First-principles data

Within HSE12s, the Ag7Pt3(110) surface (Pmm2) (6.9-Å-thick slab) is found to have a calculated bandgap energy of 0.0 eV.
the AuCu3-type Pb3U(111) surface (Pm-3m) (10.9-Å-thick slab) was studied in DFT-PBEsol (remark: not the ground state; doubtful), where its mean NN distance equals 3.212 Å, its vertical distance between the film's topmost and bottommost nuclei equals 8.501 Å and its minimum nearest-neighbour distance equals 3.150 Å.
Within HISS, the C4MoNb2W(11-20) surface (P3m1) (4.4-Å-thick slab) is found to have a calculated bandgap energy of 0.0 eV.
Within HISS+SOC, the BaO8SrW2(100) surface (I-4m2) (7.8-Å-thick slab) is found to have a calculated E_g^dir of 7.143 eV.
Within DFT-HSE06, a Zn substitutional on Pt (site 1 of 3) in Ba2Ga3Pt4Sb (C222) (1 of 12 replaced) is found to have a substitution energy E_sub of 1.3 eV.
Within DFT-PBEsol, Al2BLaRu2 (P4/mmm) is found to have a V/N of 16 Å³/atom. Measurements on it find a volume of 16.73 Å³/atom (295 K, diffraction).
Within DFT (LDA), the neutral W vacancy in CN2Ta2W (P1) (periodic cell with 36 atoms) is found to have a N(E) within ~0.4 eV of E_F of 0.237 states/eV per atom.
AsO6PbV (P312) was studied in DFT-HSE06, where its calculated bandgap energy equals 1.6 eV.
Within sX-LDA, Ba3La4N4Se4Sr (P1) (remark: doubtful: it includes the strain energy of another functional's geometry) is found to have a ΔE_mix vs. Pca21 BaLaNSe and Pca21 SrLaNSe of 7.483 meV atom⁻¹.
Within DFT-HSE06, a (0001)-oriented film of Ir2Sc4Si (approximately 15 Å thick, indexed in the ordered unit cell, with Y on the outermost Sc sites) is found to have a N(E) within ~0.2 eV of E_F of 0.428 states/eV per atom.
A neutral Ni vacancy (5-fold site) in Ca2Ni3GaGe4 (P-4m2) (30-atom cell) was studied in DFT-r2SCAN, where its N(E) within ~0.4 eV of E_F equals 0.425 states/eV per atom.
A Ge substitutional on Sn (site 3 of 3) in Mn6ScSn6 (P6/mmm) (1 of 18 replaced) was studied in DFT-r2SCAN (remark: doubtful), where its substitution energy E_sub equals 0.2 eV.
The neutral Pt vacancy (site 3 of 5) in In3Pt12Rh (P4/mmm) (periodic cell with 32 atoms) was studied in DFT-r2SCAN, where its N(E) within ~0.4 eV of E_F equals 0.887 states/eV per atom.
the Hg2Mg3Se5(100) surface (I-4m2) (6.4-Å-thick slab) was studied in DFT-HSE06, where its EA equals 3.9 eV.
Within HISS, a 2D form of CNb2Se2 is found to have a N(E) within ~0.4 eV of E_F of 0.181 states/eV per atom.
Mg4In3Ga2 (C2/m) was studied in DFT-PBEsol (remark: without LO-TO splitting), where its top zone-centre optical mode equals 228 1/cm.